First-principles data

Task: estimate the GW (G0W0 from PBE) result for cubic potassium metatantalate (+2% equibiaxial strain in (001), other strain components zero).
Answer: calculated smallest direct gap 3.926 eV
Experimentally, unstrained KTaO3 (Pm-3m) has a smallest direct gap of 4.15 eV (295 K, spectroscopic ellipsometry).

Q: What does GGA-PBEsol give for WMoCV in P3m1?
A: The resistivity times mean free path, ρλ (in the basal plane) is 5.999 10⁻¹⁶ Ω m² and the resistivity times mean free path, ρλ (along c) is 49.79 10⁻¹⁶ Ω m².

Q: What does GGA-PBEsol give for α-ditantalum carbide (at 6 GPa) (remark: doubtful)?
A: The mean Fermi velocity is 4.103 10⁵ m/s.

Task: estimate the GW (G0W0 from PBE) result for ScAlN2 in P-4m2.
Answer: calculated smallest direct gap 4.182 eV

Task: estimate the GGA-PBEsol result for gamma-titanium monoaluminide in P4/mmm (-2.4% [110] uniaxial strain).
Answer: mean transverse strain 0.911 %

Task: estimate the GGA-PBEsol result for fluorite-type PtGa2 in Fm-3m (-3% biaxial strain in the (110) plane).
Answer: resistivity at 300 K 12.3 μΩ cm
As measured, unstrained PtGa2 (Fm-3m) has a resistivity of 19.05 μΩ cm (single crystal, 293 K, four-probe).

Task: estimate the GGA-PBE result for NiPd in I41/amd (on the lattice of NiCu).
Answer: net moment 0.50 μB per atom

Q: What does r²SCAN give for B2 ScRu in Pm-3m?
A: The electron-phonon coupling constant λ is 0.370 and the electrons' mean free path at 300 K is 11.07 nm.